In at the Mg position in cubic perovskite CsMgF3 (dopant: In, 25%) was studied in PBEsol, where its total spin moment per cell equals 0.969 μ_B and its largest on-site spin moment equals 0.317 μ_B. In2Ga2Sb3P (#160) was studied in PBE, where its mass density equals 5.142 g/cm^3, its ⟨dNN⟩ equals 2.665 Å, its a equals 4.429 Å, its c-axis length equals 43.64 Å, its average nearest-neighbor distance around P (CN = 4) equals 2.616 Å and its average nearest-neighbor distance around Sb (CN = 4) equals 2.758 Å. Within optB86b-vdW, CoRu (0 0 1) (#63) (film 11.7 angstroms in thickness) (remark: doubtful: it includes the strain energy of another functional's geometry) is found to have an E_surf of 3.1 J/m2. Within PBE, MgZnO2 (11-20) (#156) (film 8.2 angstroms in thickness) is found to have an E_surf of 1.1 J/m2. The (11-20) surface of PdPtF6 (R-3) (13.2 Å film) was studied in r²SCAN, where its electron affinity equals 8.3 eV. The neutral N interstitial in gamma-MoC (#187) (supercell of 36 atoms) was studied in LDA, where its electronic DOS in a window of about ±0.4 eV centered on the Fermi energy equals 0.223 states/eV per atom. Ta at the Sc position in ScCuSi (#157) (1 out of 9) was studied in PBE, where its electronic DOS in a window of about ±0.4 eV centered on the Fermi energy equals 0.301 states/eV per atom. K2NiF4-type Ba2SnO4 was studied in revPBE (remark: doubtful: it includes the strain energy of another functional's geometry), where its enthalpy of formation equals -2.1 eV atom⁻¹. Within PBE0@PBE, Cd2ZnSeTe2 (0 1 0) (#44) (film 4.3 angstroms in thickness) is found to have an ionization potential (IP) of 6.0 eV. Within SevenNet-0 (machine-learned potential), CsKPO3F (Pnma) is found to have a bulk modulus B0 of 21 GPa. Within PET-OMat-S (machine-learned potential), CSi2 (Imm2) is found to have a V/N of 13 Å³/atom. In the lab, bulk InGaO3 (β-Ga2O3 type, C2/m) shows a band gap of 3.3 eV (approximate). Within rev-vdW-DF2, monoclinic InGaO3 (0 0 1) (#12) (film 11.8 angstroms in thickness) is found to have a calculated energy band gap of 0.6 eV. When Al (Fm-3m) is measured, the plasma energy is 15 eV, the plasma energy is 14.76 eV (Drude fit to measurements, epsilon infinity taken as 1) and the product of resistivity and mean free path is 7.6 10⁻¹⁶ Ω m² (single crystal, by Fuchs' model, residual resistivity against thickness). Al (I4/mmm) was studied in AM05, where its electronic DOS in a window of about ±0.4 eV centered on the Fermi energy equals 0.389 states/eV per atom, its highest phonon frequency at q = 0 for the cell used in the calculation equals 342.7 1/cm, its directionally averaged bare plasma frequency equals 12.34 eV, its intraband plasma energy for polarisation parallel to the basal plane equals 12.29 eV, its c-axis unscreened plasma energy equals 12.44 eV and its mean ρ0 × λ over crystal directions equals 5.111 10⁻¹⁶ Ω m². Au at the Mg position in MgLu2S4 (#141) (1 out of 4) was studied in PBEsol (remark: doubtful), where its total spin moment per cell equals 0.318 μ_B and its largest on-site spin moment equals 0.080 μ_B. A neutral Fe-site vacancy in PtFe (#12) (supercell of 32 atoms) was studied in PBE, where its average outward displacement of the defect's nearest neighbors equals -0.008 Å and its largest displacement of a host atom equals 0.032 Å. Within PBEsol, Se at the P position (next to 6 Os and 3 Zr) in ZrOsP (#157) (1 out of 9) (remark: doubtful: the average over energy may be far from the value at the Fermi level itself, and can even change the other way) is found to have an electronic DOS in a window of about ±0.4 eV centered on the Fermi energy of 0.453 states/eV per atom.